Computed values

formula, symmetry, case, method, remark, result, lab value
In2ZnPd3, "P4/mmm, no. 123", -, r2SCAN, -, share of sunlight that a flat surface absorbs 27 %; plasmonic quality −ε1/ε2 at 633 nm 1.92; reflectance at 633 nm 74 %; transmittance of daylight through a film 10 nm thick 59 %; contrast of the reflectance between polarisations at 633 nm 5 points; ratio of the second-greatest to the greatest of the three principal plasma energies 1, -
Al3BS6, "Cm, no. 8", -, r2SCAN, -, density 2.59 g/cm³; cohesive energy 4.43 eV/atom, -
LiOH, "P4/nmm, no. 129", -, HSE06+D3, -, volume 8 Å³/atom, volume = 9.08 Å³/atom (diffraction)
ThAu2F6, "P-62m, no. 189", -, r2SCAN, -, net moment 0.0 μB/atom, -
In4MgLi, "P4/mmm, no. 123", -, PBE, -, volume 24 Å³/atom, -
Bi3O2SCl3, "Pm, no. 6", -, r2SCAN+rVV10, -, energy of formation -1.2 eV/atom, -
NiCs2Br6, "Fm-3m, no. 225", -, r2SCAN+rVV10, -, density 4.66 g/cm³; energy above competing phases 41 meV/atom; cohesive energy 2.87 eV/atom, -
alpha-HC(NH2)2SnI3, "Amm2, no. 38", -, HSE06, -, theoretical band gap 1.2 eV, -
NbNa3O4, "C2/m, no. 12", -, r2SCAN+rVV10, -, net moment 0.0 μB/atom, -
TlLa3N, "Pm-3m, no. 221", -, PBEsol, -, net moment 0.0 μB/atom, -
PdNa2F6, "P321, no. 150", -, r2SCAN, -, volume 14 Å³/atom, -
RbBr5, P63/mmc, -, r2SCAN+rVV10, without LO-TO splitting, top optical phonon 262 cm-1, -
Nb4Ag2O11, "R3c, no. 161", -, r2SCAN, -, density 6.12 g/cm³; energy above competing phases 5 meV/atom; cohesive energy 6.11 eV/atom, -
PbP2O7, "P212121, no. 19", -, "r2SCAN, of the electrons alone, at long wavelengths", -, refractive index 1.805; birefringence 0.037, -
LaBr, "P63/mmc, no. 194", -, r2SCAN+rVV10, -, theoretical band gap 0.0 eV, -
LuSi, "Cmcm, no. 63", -, r2SCAN, -, share of sunlight that a flat surface absorbs 51 %; plasmonic quality −ε1/ε2 at 633 nm 0.00; reflectance at 633 nm 39 %; transmittance of daylight through a film 10 nm thick 30 %, -
Rb2AgRhI6, Fm-3m, -, r2SCAN+rVV10, -, volume 36 Å³/atom, -
NiZr5Sb3, "P63/mcm, no. 193", -, anisotropic Eliashberg theory in r2SCAN, -, superconducting temperature by anisotropic Eliashberg theory in r2SCAN 0.9 K, -
In2MgTe4, "I-4, no. 82", -, r2SCAN+rVV10, -, density 5.15 g/cm³; energy above competing phases -11 meV/atom; cohesive energy 3.05 eV/atom, "In2MgTe4 (β-Cu2HgI4 type, I-42m): density = 5.39 g/cm³"
AlO(OH), R3m, gap: G0W0, the Bethe-Salpeter equation (on r2SCAN's bands), -, binding energy of the lowest singlet exciton by the Bethe-Salpeter equation 0.693 eV; height of the first bright exciton above the lowest singlet 0.000 meV; total oscillator strength of the first bright exciton 2.85 per nm³; height of the lowest singlet exciton above the lowest triplet 132.7 meV, -
MgCuCsTe2, "I-4m2, no. 119", -, HSE06, -, theoretical least direct gap 2.87 eV, -
BiPbNi3S2, "R-3m, no. 166", -, PBEsol, -, resistivity at 300 K of a square wire 8 nm wide 33.5 μΩ cm, -
GaCoLa2O6, "R-3, no. 148", temperature: 300, PBEsol, -, share of the heat-carrying phonons' scattering that is by four-phonon collisions at 300 K by the Boltzmann equation in PBEsol 20 %; free path beyond which half of the heat is carried at 300 K by the Boltzmann equation in PBEsol 2.1 nm, -
Y3Si2C2, "Cmmm, no. 65", -, r2SCAN, -, width of the hyperbolic range of photon energy 0.00 eV; chroma C* 4; lightness L* 70; redness a* 0.00; yellowness b* 4; least plasma energy over polarisations 2.07 eV, -
CuBaH, "P4/nmm, no. 129", -, r2SCAN+rVV10, -, theoretical band gap 0.0 eV, -
Sr2ClF3, "P-3m1, no. 164", -, r2SCAN, -, energy of formation -3.9 eV/atom, -
c-BN, -, -, "r2SCAN, static, by perturbation theory", -, powder-averaged static d 2.09 pm/V; largest static d for like polarisations 2.85 pm/V, -
Ni3K2As3, "P-6m2, no. 187", -, r2SCAN+rVV10, -, net moment 0.0 μB/atom, -
BaAlGeH, P3m1, -, HSE06, -, net moment 0.0 μB/atom, -
HgPtBa3, "I4mm, no. 107", -, r2SCAN, -, energy of formation -0.6 eV/atom, -
Rb2AuTl, I4/mmm, -, r2SCAN, -, largest atomic moment 0.46 μB; magnetisation 0.00 T; size of the spin polarisation at Fermi level 0.0 %; lead of parallel spins over the best other order -97 meV per magnetic atom, -
Bi2OS2, P4/nmm, start: r²SCAN, GW (G₀W₀@r2SCAN), -, theoretical band gap 1.4 eV, "optical gap = 0.99 eV (from a Tauc plot that assumes a direct transition, at an unstated temperature, by diffuse reflectance, on a powder)"